cubic Al2LiNi (Fm-3m)
functional: PBEsol
density of states within about 0.2 eV of the Fermi level: 0.251 states/eV per atom
mean Fermi velocity: 9.316 10⁵ m/s

rhombohedral CdP2S6Sn (R-3), two-dimensional crystal, 1 monolayer
functional: LDA
calculated smallest direct gap: 2.074 eV

monoclinic Al11La3 (C2/m), neutral Al monovacancy (VAl) (12-fold site), lanthanum-rich, 28 atoms/cell
functional: r2SCAN
formation energy: 0.67 eV

rhombohedral ordered Zr0.5Ti0.5N (R-3m), neutral N monovacancy (VN) (next to 6 Zr), relative to the pure elements, supercell of 32 atoms
functional: PBE
remark: doubtful: it includes the strain energy of another functional's geometry
formation energy: 3.42 eV

orthorhombic HfO4Sn (Cmmm)
functional: HSE06
calculated band gap: 3.83 eV

monoclinic Ga4Ni3 (C2/m)
functional: LDA (VWN)
density of states within about 0.2 eV of the Fermi level: 0.471 states/eV per atom

rhombohedral Au2CdHfSn2 (R3m)
functional: PET-OMAD-S (machine-learned potential)
shear modulus (Hill average): 23.73 GPa
Young's modulus (Hill average): 65.81 GPa
elastic constant C11: 132.1 GPa
elastic constant C12: 81.66 GPa
elastic constant C13: 76.85 GPa
elastic constant C33: 134.7 GPa

orthorhombic B4Co2Mo (Immm)
functional: SevenNet-0 (machine-learned potential)
volume: 8.3 Å³/atom
experiment: volume 8.34 Å³/atom (diffraction)